First-principles data

With r2SCAN meta-GGA, we obtain for Ca3PbSe4 [Pmmm, No. 47] a cell parameter a of 4.238 Å, a lattice constant b of 6.020 Å, a lattice parameter c of 8.514 Å, a ρ_calc of 4.919 g cm⁻³ and an average nearest-neighbor distance of 2.978 Å.

With GGA-PBE, we obtain for Y3Pt2Ga9 [Immm, No. 71] ((100) biaxial strain, ε = +0.5%) a cell parameter a of 4.201 Å, a lattice constant b of 10.15 Å, a lattice parameter c of 12.40 Å, a ρ_calc of 8.070 g cm⁻³, an average nearest-neighbor distance of 2.703 Å and a minimum first-shell distance around Pt of 2.567 Å.

Calculations on Cd3SeTe2 [Imm2, No. 44] ((001) biaxial strain, ε = +0.75%) with GGA-PBEsol yield a cell parameter a of 4.536 Å, a lattice constant b of 13.60 Å, a lattice parameter c of 6.274 Å, a ρ_calc of 5.762 g cm⁻³, an average nearest-neighbor distance of 2.702 Å and a minimum first-shell distance around Se of 2.644 Å.

With GGA-PBE, we obtain for TaNbVN3 [P3m1, No. 156] ((0001) biaxial strain, ε = +3.6%) a cell parameter a of 3.005 Å, a lattice parameter c of 8.341 Å, a ρ_calc of 9.337 g cm⁻³, an average nearest-neighbor distance of 2.209 Å, a minimum first-shell distance around Ta of 2.236 Å and a largest Ta–ligand distance in the first coordination shell of 2.250 Å.

With rev-vdW-DF2, we obtain for Pb2SSe [Amm2, No. 38] a cell parameter a of 4.389 Å, a lattice constant b of 4.213 Å, a lattice parameter c of 11.83 Å, a ρ_calc of 7.976 g cm⁻³ and an average nearest-neighbor distance of 2.779 Å.

Calculations on SnO2 [Fd-3m, No. 227] (under 1.5 GPa pressure) with GGA-PBE yield a cell parameter a of 8.859 Å, a ρ_calc of 2.880 g cm⁻³, an average nearest-neighbor distance of 1.918 Å and an average of the 4 shortest interatomic distances from the Sn site of 1.918 Å. Experiment gives SnO2 (cassiterite, P42/mnm) at ambient pressure a density of 6.992 g/cm³ (X-ray density).

With GGA-PBEsol, we obtain for K2PtCl6-type Rb2WCl6 ((111) biaxial strain, ε = -2%) a cell parameter a of 9.727 Å, a ρ_calc of 4.098 g cm⁻³, an average nearest-neighbor distance of 2.590 Å, a minimum first-shell distance around Cl of 2.357 Å, a largest Cl–ligand distance in the first coordination shell of 2.357 Å and a relative change in the (111) interplanar spacing of 1.257 %. When unstrained Rb2WCl6 (K2PtCl6 type, Fm-3m) is measured, a = 10 Å (X-ray powder diffraction).

With PBE+D3(BJ), we obtain for HfZrS2Se2 [P-3m1, No. 164] a cell parameter a of 3.664 Å, a lattice parameter c of 11.83 Å, a ρ_calc of 5.939 g cm⁻³ and an average nearest-neighbor distance of 2.611 Å.

Calculations on Ga4AlAs5 [Imm2, No. 44] (uniaxial strain ε = -0.75% along [100]) with GGA-PBEsol yield a cell parameter a of 3.998 Å, a lattice constant b of 20.12 Å, a lattice parameter c of 5.701 Å, a ρ_calc of 4.928 g cm⁻³, an average nearest-neighbor distance of 2.458 Å and a minimum first-shell distance around Ga of 2.459 Å.

With GGA-PBEsol, we obtain for CuVSSe [Pmm2] a cell parameter a of 3.848 Å, a lattice constant b of 3.857 Å, a lattice parameter c of 5.240 Å, a ρ_calc of 4.816 g cm⁻³ and an average nearest-neighbor distance of 2.287 Å.

With GGA-PBEsol, we obtain for SrCd2As2 [P-3m1, No. 164] ((0001) biaxial strain, ε = -1.2%) a cell parameter a of 4.388 Å, a lattice parameter c of 7.399 Å, a ρ_calc of 6.221 g cm⁻³, an average nearest-neighbor distance of 2.776 Å, a minimum first-shell distance around As of 2.687 Å and a largest As–ligand distance in the first coordination shell of 3.131 Å. In the lab, unstrained SrCd2As2 (P-3m1) shows a = 4.46, c = 7.42 Å.

With r2SCAN meta-GGA, we obtain for alpha-Zr [P63/mmc] a cell parameter a of 3.241 Å, a lattice parameter c of 5.166 Å, a ρ_calc of 6.445 g cm⁻³ and an average nearest-neighbor distance of 3.190 Å. Measurements on it find a = 3.232, c = 5.148 Å (α) and a density of 6.51 g/cm³.

Calculations on Ba3PbNb2O9 [P6_3/mmc, No. 194] ((0001) biaxial strain, ε = +0.5%) with GGA-PBEsol yield a cell parameter a of 5.995 Å, a lattice parameter c of 16.04 Å, a ρ_calc of 6.312 g cm⁻³, an average nearest-neighbor distance of 2.154 Å, a minimum first-shell distance around O of 1.878 Å and a largest O–ligand distance in the first coordination shell of 2.152 Å.

With GGA-PBE, we obtain for Cr2Al5Sn [C2/m, No. 12] a cell parameter a of 16.21 Å, a lattice constant b of 3.830 Å, a lattice parameter c of 8.286 Å and an angle β between the conventional lattice vectors a and c of 102.5 deg.

Calculations on TiO2 [P6_222, No. 180] with GGA-PBE yield a cell parameter a of 5.756 Å, a lattice parameter c of 6.324 Å, a ρ_calc of 2.192 g cm⁻³, an average nearest-neighbor distance of 1.822 Å, a minimum first-shell distance around O of 1.822 Å and a largest O–ligand distance in the first coordination shell of 1.822 Å. In the lab, TiO2 (orthorhombic) shows a density of 4170 kg/m³ (293 K).

Calculations on stannite-type Cu2ZnSnS4 with GGA-PBE yield a cell parameter a of 5.464 Å, a lattice parameter c of 10.96 Å, a ρ_calc of 4.461 g cm⁻³ and an average nearest-neighbor distance of 2.343 Å. Experiment gives it a = 5.434, c = 10.856 Å (single crystal, single-crystal diffraction) and a density of 4.567 g/cm³ (kesterite, powder, X-ray density, X-ray diffraction).

Calculations on Zn2SO4 [P2/c, No. 13] ((001) biaxial strain, ε = +0.75%) with PBE+D3(BJ) yield a cell parameter a of 5.559 Å, a lattice constant b of 4.436 Å, a lattice parameter c of 8.121 Å, a ρ_calc of 3.773 g cm⁻³, an average nearest-neighbor distance of 1.666 Å and a minimum first-shell distance around O of 1.477 Å.

Calculations on Al2Cu [P-3m1, No. 164] with GGA-PBEsol yield a cell parameter a of 2.848 Å, a lattice parameter c of 6.167 Å, a ρ_calc of 4.505 g cm⁻³, an average nearest-neighbor distance of 2.549 Å, a minimum first-shell distance around Cu of 2.549 Å and a largest Cu–ligand distance in the first coordination shell of 2.848 Å. In the lab, Al2Cu (θ, I4/mcm) shows a density of 4.27 g/cm³.

Calculations on Pd2GeBi [Cm, No. 8] (uniaxial strain ε = +0.5% along [100]) with GGA-PBE yield a cell parameter a of 7.088 Å, a lattice constant b of 8.501 Å, a lattice parameter c of 5.421 Å, a ρ_calc of 10.56 g cm⁻³, an average nearest-neighbor distance of 2.714 Å and a minimum first-shell distance around Ge of 2.632 Å.

With GGA-PBE, we obtain for Mn2GaPb2 [P4/m, No. 83] a cell parameter a of 7.949 Å and a lattice parameter c of 3.415 Å.

With GGA-PBEsol, we obtain for HTaO3 [R-3c, No. 167] (under 4 GPa pressure) a cell parameter a of 4.624 Å, a lattice parameter c of 14.17 Å, a ρ_calc of 8.734 g cm⁻³, an average nearest-neighbor distance of 1.551 Å and an average of the 3 shortest interatomic distances from the H site of 1.443 Å.

Calculations on Ga2Al2PAs3 [Amm2, No. 38] with GGA-PBEsol yield a cell parameter a of 3.972 Å, a lattice constant b of 7.942 Å, a lattice parameter c of 11.22 Å, a ρ_calc of 4.216 g cm⁻³ and an average nearest-neighbor distance of 2.411 Å.

With GGA-PBEsol, we obtain for Ni2GeSi [Pmc2_1, No. 26] ((010) biaxial strain, ε = +2%) a cell parameter a of 3.489 Å, a lattice constant b of 5.505 Å, a lattice parameter c of 5.283 Å, a ρ_calc of 7.139 g cm⁻³, an average nearest-neighbor distance of 2.305 Å and a minimum first-shell distance around Ge of 2.329 Å.

With PBE+D3(BJ), we obtain for InGa5Se4S2 [Cm, No. 8] a cell parameter a of 16.03 Å, a lattice constant b of 3.766 Å, a lattice parameter c of 11.82 Å, a ρ_calc of 4.786 g cm⁻³, an average nearest-neighbor distance of 2.432 Å and an angle β between the conventional lattice vectors a and c of 124.9 deg.